Simulation summary

Q: What does r2SCAN give for LaY$_2$LuO$_6$ (P3m1) ((0001) in-plane biaxial strain of -1%)?
A: The atomic volume is 13.9 A^3/atom.

Q: What does PBEsol give for PtAl$_6$Ge$_2$ (P$\bar{6}$2m)?
A: The atomic volume is 16.7 A^3/atom.

Task: estimate the PET-OMAD-S (machine-learned potential) result for Pd$_9$AlSn$_2$ (P$\bar{3}$m1).
Answer: atomic volume 15.2 A^3/atom

Task: estimate the SCAN+rVV10 result for Na$_2$CdGeS$_4$ (I$\bar{4}$).
Answer: atomic volume 24.2 A^3/atom

Task: estimate the PET-OMat-S (machine-learned potential) result for Ti$_6$NbMoGe$_4$ (C2/m).
Answer: atomic volume 16.0 A^3/atom

Task: estimate the PET-MAD-S 1.6 (machine-learned potential) result for TiPt$_3$ (I4/mmm).
Answer: atomic volume 15.2 A^3/atom
Experiment gives TiPt3 (P-3m1) a volume of 14.61 Å³/atom (diffraction).

Task: estimate the r2SCAN result for Na6OTe2 (Fm-3m).
Answer: atomic volume 24.8 A^3/atom

Q: What does HSE06 give for Al7P2Bi3Sb2 (R3m)?
A: The atomic volume is 27.7 A^3/atom.

Task: estimate the PBEsol result for CaY$_2$SnO$_6$ (R3) ((10$\bar{1}$0) in-plane biaxial strain of +4.5%).
Answer: atomic volume 14.5 A^3/atom

Task: estimate the optB88-vdW result for HgSb$_2$Se$_2$Cl$_2$ (C2/m) ((001) in-plane biaxial strain of +2.4%).
Answer: atomic volume 27.8 A^3/atom

Task: estimate the OFR2 result for FeCoNi2 (P4/mmm).
Answer: atomic volume 10.6 A^3/atom

Q: What does vdW-DF3-opt2 give for pyrite-type osmium dioxide?
A: The atomic volume is 9.8 A^3/atom.
When OsO2 (P42/mnm) is measured, the volume is 10.75 Å³/atom (diffraction).

Q: What does LDA give for Al$_2$SeSCl$_2$ (P$\bar{1}$)?
A: The atomic volume is 23.2 A^3/atom.

Q: What does PBEsol0 give for HgGa$_2$Se$_2$ (R$\bar{3}$m)?
A: The atomic volume is 26.7 A^3/atom.

Task: estimate the PBEsol result for Pd$_9$In$_2$Sn (P$\bar{3}$m1).
Answer: atomic volume 15.7 A^3/atom

Task: estimate the PBEsol result for alpha-strontium metasilicate ((001) in-plane biaxial strain of +3.6%).
Answer: atomic volume 15.4 A^3/atom
Experimentally, unstrained SrSiO3 (C2/c) has a volume of 14.92 Å³/atom (293 K, diffraction).